{"compound": "Nb2Rh5Cu2Al5", "space_group": "P4mm", "system": "Sn substituting for Al (site 4 of 5), 20% Sn", "method": "DFT (PBEsol)", "lattice constant a [Å]": 2.932, "lattice constant c [Å]": 22.99, "mean distance from the doped site to its 8 nearest neighbours [Å]": 2.767, "change in volume per atom [%]": 3.479}
{"compound": "Mg3As2", "space_group": "Pn-3m", "method": "SCAN", "volume [Å³/atom]": 23.2, "observed": "volume 22.70 Å³/atom (diffraction)"}
{"compound": "Be4CuZn", "space_group": "F-43m", "method": "DFT (PBE)", "bulk modulus [GPa]": 125}
{"compound": "Cu2SSe", "space_group": "P3m1", "system": "neutral Se vacancy (site 3 of 3), 36-atom cell", "method": "DFT (PBE)", "mean outward shift of the defect site's first shell of neighbours [Å]": 0.883, "largest shift of a host atom [Å]": 1.154}
{"compound": "K4ZnAsP", "space_group": "R3m", "method": "rev-vdW-DF2", "energy of mixing from K4ZnAs2 and K4ZnP2 in the R-3m structure [meV/atom]": 2.801}
{"compound": "Sc3In2N5", "space_group": "R-3m", "method": "HSEsol", "theoretical band gap [eV]": 2.27}
{"compound": "MnFePBr", "space_group": "Pmm2", "system": "sheet, 4 layers", "method": "r2SCAN+rVV10", "remark": "doubtful", "work function [eV]": 5.50}
{"compound": "CuInSe2", "space_group": "R3m", "system": "Cd substituting for In, 1 in 7", "method": "DFT (PBE)", "density of states within about 0.4 eV of the Fermi level [states/eV per atom]": 0.143}
{"compound": "Ti2GaAl", "space_group": "Pmmm", "method": "vdW-DF-cx", "density of states within about 0.2 eV of the Fermi level [states/eV per atom]": 0.817}
{"compound": "TaW3S6Te2", "space_group": "P3m1", "system": "Sb at the Te position (next to 3 Ta), 1 in 6", "method": "r2SCAN+D3(BJ)", "density of states within about 0.4 eV of the Fermi level [states/eV per atom]": 0.168}
{"compound": "monoclinic LaTaO4", "space_group": "P21/c", "system": "(001) surface, 3.8 Å film", "method": "revPBE", "electron affinity [eV]": 1.51}
{"compound": "ZrTi2N3", "space_group": "C2/m", "method": "DFT (PBE)", "lattice constant a [Å]": 5.370, "lattice constant b [Å]": 9.299, "lattice constant c [Å]": 3.094}
{"compound": "wurtzite CdTe (10-10) surface", "system": "8.1 Å film", "method": "HSE06 hybrid DFT", "electron affinity [eV]": 3.69, "observed": "CdTe (cubic, F-43m): electron affinity 4.28 eV"}
{"compound": "ScAl2N3", "space_group": "P6_3mc", "system": "Si at the Sc position, 1 in 6", "method": "HSE06 hybrid DFT", "theoretical widest gap near the Fermi level [eV]": 4.200, "theoretical gap between filled and empty levels [eV]": 0.000, "net spin moment of the cell [μB]": 1, "largest spin moment on one atom [μB]": 0.126}
{"compound": "Cu2Ni3Sn2", "space_group": "C2/m", "method": "DFT (PBE)", "volume [Å³/atom]": 16.2}
{"compound": "SnPb2Mg3Se6", "space_group": "C2/m", "method": "PBE0@PBE", "theoretical smallest direct gap [eV]": 1.814}